PET-OMat-S (machine-learned potential) predicts that karelianite (vanadium(III) oxide) (remark: doubtful: it relaxed to a cell whose proportions differ from the given one's by over 8%) has a cell volume per atom of 10.7 A^3/atom. Measurements on V2O3 (R-3c) find a volume of 9.86 Å³/atom (diffraction). DFT-LDA predicts that an indium-for-cadmium substitution in cubic cadmium oxide [Fm$\bar{3}$m, No. 225] (1 in 16) has a mean density of states in a window of roughly ±0.4 eV centred on E$_{F}$ of 0.035 states/eV per atom. MACE-MPA-0 (machine-learned potential) predicts that orthorhombic barium cuprate [Cmcm, No. 63] has a cell volume per atom of 17.0 A^3/atom. rSCAN gives tetragonal ordered Mg$_{0.5}$Cd$_{0.5}$O [P4/mmm, No. 123] a K$_{0}$ of 157 GPa. GGA-PBEsol predicts that a carbon-for-nitrogen substitution in trigonal zirconium nitride [P$\bar{3}$m1, No. 164] (1 in 18) has a ΔE$_{sub}$ of 2.06 eV. optB88-vdW predicts that monoclinic ordered W$_{0.5}$Mo$_{0.5}$Se$_{0.75}$Te$_{1.25}$ [Pm, No. 6] has a mean density of states in a window of roughly ±0.4 eV centred on E$_{F}$ of 0.300 states/eV per atom. GGA-PBE gives the (100) surface of orthorhombic strontium bromide [Pnma, No. 62] (17.3 Å film) an EA of 2.34 eV. GGA-PBE predicts that monoclinic FeCo$_{2}$Pd$_{5}$ [Pm, No. 6] has a net spin moment of 1.03 μB per atom. GGA-PBEsol predicts that an antimony-for-selenium substitution (site 3 of 3) in a sheet of arsenic selenide (1 in 18) (remark: doubtful) has a vacuum work function of 5.06 eV. GGA-PBEsol gives the (100) surface of monoclinic HfWO$_{4}$ [P2$_{1}$, No. 4] (9.8 Å film) a surface energy γ of 1.27 J m-2. GGA-PBEsol gives SbTaO4 [Pc] a directionally averaged hole effective mass (harmonic mean) of 0.838 mₑ, an arithmetic mean of the Voigt and Reuss shear moduli of 52.30 GPa, a polycrystalline Young's modulus (Hill) of 125.0 GPa, a highest zone-center phonon frequency of the computed cell of 774.4 cm⁻¹, a ν$_{H}$ of 0.195 and an isotropic aggregate V$_{P}$ of 4.226 km/s. r2SCAN meta-GGA gives Si substituting for As in LiAsSe2 [C2/m] (1 in 8) a length of lattice vector a of 7.873 Å, a cell parameter along the b axis of 7.808 Å, a c-axis lattice parameter of 5.774 Å, an average nearest-neighbor distance at the 3-coordinate dopant site of 2.357 Å and a ΔV/V (per-atom volumes) of -1.599 %. GGA-PBEsol gives the (11$\bar{2}$0) surface of trigonal copper indium oxide [P3m1, No. 156] (3.5 Å film) a surface energy γ of 0.72 J m-2. PBE0 gives a neutral vacant antimony site in monoclinic CdSbS$_{2}$Br [C2/m, No. 12] (30-atom cell) a calculated largest eigenvalue gap in the neighborhood of the Fermi level of 2.090 eV and a calculated E$_{gap}$ (HOMO-LUMO) of 0.000 eV. r2SCAN meta-GGA predicts that zinc-blende CdTe [F-43m] has a cell volume per atom of 34.9 A^3/atom. As measured, it has a volume of 34.01 Å³/atom (diffraction). GGA-PBEsol predicts that monoclinic Hf$_{2}$TiVSi$_{8}$ [Cm, No. 8] has a mean density of states in a window of roughly ±0.4 eV centred on E$_{F}$ of 0.399 states/eV per atom.